* Zn₂AuGd (Cmcm, #63), neutral Au vacancy, Au-rich: DFT-PBEsol E_form 2.21 eV
* wolframite-type TaScO₄: PBE0 volume 11.6 Å3/atom
* FePd5 (Cmmm), (010) surface: DFT-r2SCAN surface energy σ 1.64 J/m^2
* Na2GeS3 (P21/c): DFT-HSE06 volume 24.0 Å3/atom
* SrBa₂TeO₆ (R3̄, #148): derived from HSE06, and from the study of doping limits (r2SCAN, against HSE06's band edges) width of the Fermi-level window between the doping limits 2.83 eV
* 2H-MoTe₂ (P6₃/mmc, #194): optB86b-vdW formation enthalpy -0.25 eV atom⁻¹; vs experiment: MoTe2 (P21/m): formation enthalpy = -84 kJ/mol, or -0.2902 eV/atom (powder, 298.15 K, quoted from O'Hare and Hope)
* MoRhSi (Pnma), (012) surface: DFT-r2SCAN surface energy σ 2.46 J/m^2
* Mn5ZnGa4 (P4/mmm): DFT-r2SCAN (remark: the magnetic order is undecided) net magnetic moment μ 0.34 μB/atom
* (011) GaCaP surface (Pnma, #62): r2SCAN+rVV10 workfunction 2.74 eV
* Li5SbO5 (C2/m): r2SCAN+rVV10 formation enthalpy -2.07 eV atom⁻¹
* AgGeSiP₃ (Cm, #8): DFT-HSE06 formation enthalpy -0.08 eV atom⁻¹
* ZrZn2Ge2 (Cmcm), (151) surface: DFT-r2SCAN surface energy σ 0.96 J/m^2
* Ni₅Ba₆O₁₅ (R32, #155): DFT-r2SCAN ρ 6.22 g/cm3, formation energy ΔEcp relative to the most competing phases 11 meV/atom, cohesive energy of the solid 5.03 eV atom⁻¹
* (112̄0) ordered W₀.₁₂₅Mo₀.₈₇₅ surface (R3̄m, #166): DFT-r2SCAN surface energy σ 3.08 J/m^2
* (021̄) ReHg₃Mg₈S₁₂ surface (P1, #1): DFT-r2SCAN (remark: may be polar) surface energy σ 0.51 J/m^2
* Hf₃Ge₂ (P4/mbm, #127): r2SCAN+rVV10 degree of elongation of the equilibrium particle shape 1.01, ECS flatness 1, fractional area of the dominant set of symmetry-equivalent faces on the Wulff polyhedron 54 %, weighted surface energy γ̄ (Wulff shape) 2.18 J/m^2, formation energy E_f of 5 nm NPs -0.473 eV atom⁻¹, equilibrium crystal shape (ECS) sphericity Ψ 0.96
* SnHf₃C (Cmcm, #63): DFT-PBEsol bulk modulus 146 GPa
* orthorhombic BiSbSe₃: the study of doping limits (r2SCAN+rVV10, against HSE06's band edges) p-type Fermi-level pinning energy above the valence-band maximum 0.00 eV, n-type Fermi-level pinning position below the conduction band edge 0.20 eV
* Hf₂CN (R3̄m, #166), B interstitial: DFT-r2SCAN change in total magnetic moment of the cell on adding one B atom 0.00 μB
* (0001) Cu₃RbO₂ surface (P3̄m1, #164): DFT-r2SCAN surface energy σ 0.29 J/m^2
* Y4C7 (P21/c): DFT-r2SCAN formation enthalpy -0.45 eV atom⁻¹
* CuDyPbSe₃ (Pnma, #62): HSE06 with spin-orbit coupling where it matters, averaged at 300 K, over all directions (remark: without spin-orbit coupling) direction-averaged hole mass from HSE06 1.04 mₑ
* Sc₁₆O₁₅ (R3̄m, #166): r2SCAN+rVV10 shear modulus G 102 GPa, modulus of elasticity 258 GPa
* Nb₃₂ZnMg₁₅O₉₆ (C2, #5): DFT-r2SCAN formation enthalpy -2.97 eV atom⁻¹
* Lu₁₅LaO₁₆Se₈ (Cm, #8): r2SCANh calculated bandgap energy 3.08 eV
* Zn₂Si₂SbAs₃ (C2, #5), Sn incorporated on the Sb sublattice: the study of a defect (r2SCAN, against HSE06's band edges) mid-gap defect formation energy in the most favourable chemical-potential limit 0.84 eV
* VCu₃S₄ (I4̄2m, #121): r2SCAN+rVV10 shear modulus G 23 GPa, modulus of elasticity 65 GPa
* orthorhombic YLaO₃ (Pnma, #62), F interstitial: the study of a defect (r2SCAN, against HSE06's band edges) mid-gap defect formation energy in the most favourable chemical-potential limit 0.42 eV, interstitial incorporation energy of fluorine from its elemental phase, with the Fermi level at the centre of the band gap -3.40 eV
* (001) Cr₂O₅P surface (C2/c, #15): r2SCAN+U+rVV10 surface energy σ 1.31 J/m^2
* (103) Ni₂NdGe₂ surface (I4/mmm, #139), slab: large: BEEF-vdW, on RPBE's structures BEEF-vdW hydrogen adsorption energy E_ads 0.08 eV, BEEF-vdW sulfur adsorption energy E_ads -1.63 eV, ΔE_H* − ΔE_S* from BEEF-vdW 1.70 eV
* (101̄0) Th₅Ge₃ surface (P6₃/mcm, #193): r2SCAN+rVV10 surface energy σ 1.51 J/m^2
* (100) CuNb₄Si surface (P4/mcc, #124): DFT-r2SCAN surface energy σ 2.46 J/m^2